Simulation summary

DFT-PBEsol run on MgCd4Se3Te2 [R3m], (11-20)-oriented surface, 6.6 Å thick film finished: theoretical band gap = 1.60 eV
PW91 run on MgCaZnO3 [P3m1], neutral zinc vacancy (VZn), vs. pure elements, 24 atoms/cell finished: formation energy E_f = 5.49 eV
DFT-HSE06 run on Ga6P2As3Sb [Cm] finished: theoretical band gap = 0.85 eV
DFT (LDA) run on CaF2-type nickel disilicide, (111)-oriented surface, 15.6 Å thick film (remark: doubtful: it includes the strain energy of another functional's geometry) finished: E_surf = 1.40 J/m2
DFT-PBE run on wurtzite mercury(II) selenide [P6_3mc], (11-20)-oriented surface, 4.3 Å thick film finished: valence band maximum below the vacuum level = 5.41 eV [expt.: HgSe (F-43m): ionisation energy = 5.8 eV (photoelectric threshold)]
DFT (LDA) run on MnFe [Pm-3m] finished: spin polarization near the Fermi level = 45.38 %, highest spin moment of any atom = 1.565 μ_B
rev-vdW-DF2 run on γ-TiCu [P4/nmm], (001)-oriented surface, 11.7 Å thick film finished: D(E) averaged from about 0.2 eV below to about 0.2 eV above EF = 1.106 states/eV per atom
DFT-HSE06 run on Sc2O3 [R-3c], (0001) surface, 7.2 Å film finished: valence band maximum below the vacuum level = 9.45 eV
DFT-PBEsol run on La3YO6 [P3m1], (11-20)-oriented surface, 5.8 Å thick film finished: valence band maximum below the vacuum level = 3.82 eV
HSE06@PBE run on InGaN2 [Pmn2_1], (100)-oriented surface, 10.0 Å thick film finished: theoretical band gap = 1.82 eV [expt.: In0.5Ga0.5N (alloy, wurtzite, P63mc): band gap = 1.75 eV (film, 295 K, optical absorption)]
EAM (force field) run on CoAl2 [P-3m1] finished: cell volume per atom = 13.4 Å^3/atom
DFT-PBE run on Al3InN4 [Pm-3m], neutral nitrogen vacancy (VN) (next to 6 Al), 32 atoms per supercell (remark: doubtful: the moment doesn't fit the electron count, so bands are partly filled on this k-mesh) finished: net spin magnetisation per cell = 0.750 μ_B, highest spin moment of any atom = 0.020 μ_B
DFT-PBE run on disilver monofluoride [P-3m1] finished: D(E) averaged from about 0.2 eV below to about 0.2 eV above EF = 0.115 states/eV per atom
DFT-r2SCAN run on NbMoSe2Te2 [P-6m2], tantalum at the molybdenum position (TaMo), substituted fraction x = 1/4 (remark: doubtful) finished: D(E) averaged from about 0.4 eV below to about 0.4 eV above EF = 0.558 states/eV per atom
GW (G0W0 from PBE) run on scandium orthoaluminate [R3c] finished: theoretical band gap = 7.37 eV
DFT-PBE run on Cd2Hg3Se2Te3 [Cm], (010) surface, 9.2 Å film finished: theoretical smallest valence-to-conduction band gap at the same k-point = 0.839 eV
PBE+D3 run on GaAl2Sb3 [P3m1] finished: theoretical largest Eg near the Fermi energy = 0.538 eV, theoretical energy gap between occupied and unoccupied states = 0.538 eV
DFT (LDA) run on Co4NiSi10 [R-3m] finished: formation energy from the elements = -0.61 eV per atom
DFT-PBEsol run on SrPtIn2 [Cmcm] finished: formation energy from the elements = -0.69 eV per atom
DFT-PBE run on CuIr2S4 [I4_1/amd], neutral iridium vacancy (VIr), 28 atoms per supercell finished: mean outward relaxation of the nearest neighbours around the defect = 0.102 angstrom, maximum host-atom displacement = 0.170 angstrom
DFT-PBEsol run on Sn2Si2CGe3 [Pm] finished: formation energy from the elements = 0.24 eV per atom
DFT-PBEsol run on iron monoantimonide [P6_3/mmc] finished: D(E) averaged from about 0.2 eV below to about 0.2 eV above EF = 1.056 states/eV per atom, mean Fermi speed = 2.703 10⁵ m/s, spin polarization near the Fermi level = -50.04 %, highest spin moment of any atom = 1.591 μ_B
DFT-PBEsol run on hcp elemental lead, (0001)-oriented surface, 14.6 Å thick film finished: work function = 3.87 eV [expt.: Pb (Fm-3m): work function = 4 eV (value at 0 K)]
DFT-PBEsol run on SrBi3, thin (111)-oriented layer, t ≈ 12 Å, outermost Bi atoms replaced with Sn finished: mean nearest-neighbour distance = 3.297 angstrom, vertical distance between the top and bottom atoms = 8.843 angstrom, first-neighbor distance from a substitutional site to the film's host atoms = 3.306 angstrom